We ran RPBE on the (100) facet of CdAl₂ (space group Immm) (13.0 Å film) and found that its computed energy band gap is 0.0 eV.
We ran DFT-r2SCAN on the (100) facet of Cu3Ti-type Cu₃Sn (8.5 Å film) and found that its computed energy band gap is 0.0 eV. In the lab, bulk Cu3Sn (phase not stated) shows a band gap of 0 eV (a metal, no gap).
When InGaSTe (space group P-6m2) is calculated with DFT-r2SCAN, the computed energy band gap is 0.0 eV.
We ran HSEsol on Al₆C₃SeS₂ (space group P31m) and found that its computed energy band gap is 2.5 eV.
We ran HSE06@PBE on a freestanding sheet of Sb₂SeTe₂ (space group R3m) (1 layer) and found that its computed energy band gap is 1.2 eV. Experiment gives bulk Sb2SeTe2 (alloy, R-3m) a band gap of 0.38 eV (4.2 K, infrared transmission).
We ran DFT-PBEsol on the (010) facet of Bi₃SbS₂Te₄ (space group Cm) (8.5 Å film) and found that its computed energy band gap is 0.4 eV.
When the (11-20) facet of Pb₂SnSe₃ (space group P-3m1) (4.3 Å film) is calculated with DFT-HSE06, the computed energy band gap is 1.9 eV. When Pb2SnSe3 (alloy, Fm-3m) is measured, the band gap is 0.1 eV (film, doped, 2 K, infrared Landau-level magneto-spectroscopy).
When a freestanding sheet of Sb₂Se₂S is calculated with DFT-r2SCAN, the computed energy band gap is 1.3 eV.
When the (111) surface of CaF2 (space group Fm-3m) (15.7 Å film) is calculated with DFT-PBEsol, the computed energy band gap is 6.9 eV. As measured, bulk CaF2 (Fm-3m) has a band gap of 12.0 eV.
When the (0001) facet of quartz (SiO₂) (space group P3₁21) (5.5 Å film) is calculated with PBE0@PBE, the computed energy band gap is 6.2 eV. Experimentally, bulk SiO2 (hexagonal, P3121) has a band gap of 8.9 eV (direct).
We ran DFT (LDA) on the (010) facet of TiMo (space group Cmmm) (11.7 Å film) and found that its computed energy band gap is 0.0 eV.
When the (110) surface of CsCl-type CsI (space group Pm-3m) (12.7 Å film) is calculated with PBE0@PBE, the computed energy band gap is 5.2 eV. Experimentally, CsI (B2 (CsCl type), Pm-3m) has a band gap of 6.4 eV (at zero pressure).
We ran DFT (LDA) on wurtzite ZnO and found that its computed energy band gap is 0.7 eV. In experiments on it, the band gap is 3.35 eV (wurtzite, 300 K, direct).
We ran PBE+D3 on Ga₂Al₄AsPSb₄ (space group P3m1) (remark: doubtful: the gap is so narrow that the bands may be crossed or inverted) and found that its computed energy band gap is 0.1 eV.
When a freestanding sheet of alpha-GeSe (4 layers) is calculated with PBE0@PBE, the computed energy band gap is 1.9 eV. In experiments on GeSe (Pnma), the band gap is 1.26 eV (nanostructure, 4 layers, diffuse reflectance).
We ran HSE06@PBE on a freestanding sheet of CdCl₂ (space group R-3m) (2 layers) and found that its computed energy band gap is 5.1 eV. Experimentally, bulk CdCl2 (R-3m) has a band gap of 6.4 eV (single crystal, near-normal-incidence reflectance).
We ran DFT (LDA) on the (010) facet of W₃Re (space group Immm) (6.6 Å film) and found that its computed energy band gap is 0.0 eV. In the lab, bulk W3Re (A15, Pm-3n) shows a band gap of 0 eV (a metal, no gap).
We ran DFT-r2SCAN on AlNbN₂Br₂ (space group Pm) and found that its computed energy band gap is 1.4 eV.
We ran revPBE on the (100) facet of Pd₂Ni₅ (space group C2/m) (8.3 Å film) and found that its computed energy band gap is 0.0 eV.
When Al₃GaP₄ (space group Pm) is calculated with PBE0@PBE, the computed energy band gap is 3.1 eV.
When the (11-20) surface of MgZnO2 (space group R-3m) (9.0 Å film) is calculated with DFT-PBEsol, the computed energy band gap is 1.1 eV. Measurements on Mg0.5Zn0.5O (alloy) find a band gap of 4.5 eV (film, metastable solid solution).
We ran HSE06@PBE on a freestanding sheet of SnO (space group Pbcm) (1 layer) and found that its computed energy band gap is 3.1 eV. Measurements on SnO (P4/nmm) find an optical gap of 4.2 eV (nanostructure, 1 layer, electron energy-loss onset).
When the (010) facet of SnSiO₄ (space group Cmmm) (9.8 Å film) is calculated with PBE0@PBE, the computed energy band gap is 3.6 eV.
We ran DFT-HSE06 on a freestanding sheet of CoIrCl₆ (space group C2) (2 layers) and found that its computed energy band gap is 2.4 eV.
We ran DFT-r2SCAN on a (11-20) film of NiAs (about 7 Å thick) and found that its computed energy band gap is 0.0 eV.
When Ga₄Se₃S (space group Cm) is calculated with HSE06@PBE, the computed energy band gap is 1.9 eV.
When the (11-20) facet of wurtzite BP (7.9 Å film) is calculated with HSEsol, the computed energy band gap is 1.8 eV. Experimentally, bulk BP (sphalerite) has a band gap of 2.1 eV (298 K, approximate).
When the (11-20) facet of InGa₃As₂Sb₂ (space group P3m1) (10.7 Å film) is calculated with DFT-HSE06, the computed energy band gap is 1.2 eV.
When Li₄TaBiNb₂O₁₂ (space group C2) is calculated with DFT-HSE06, the computed energy band gap is 2.8 eV.
When the (010) facet of CuTe₂Br (space group P2₁/c) (12.0 Å film) is calculated with BLYP+D3(BJ), the computed energy band gap is 0.2 eV. As measured, bulk CuTe2Br (P21/c) has an optical gap of 1.2 eV (single crystal, 298 K, spectral reflectance).
We ran PBE+D3(BJ) on a freestanding sheet of MoSe₂ (space group P2₁/m) (2 layers) and found that its computed energy band gap is 0.0 eV. In the lab, MoSe2 (monolayer, P63/mmc) shows a band gap of 2.17 eV (monolayer, 6 K, scanning tunnelling spectroscopy).
We ran DFT-PBE on the (010) facet of Co₄SiGe₃ (space group Cm) (3.6 Å film) and found that its computed energy band gap is 0.0 eV.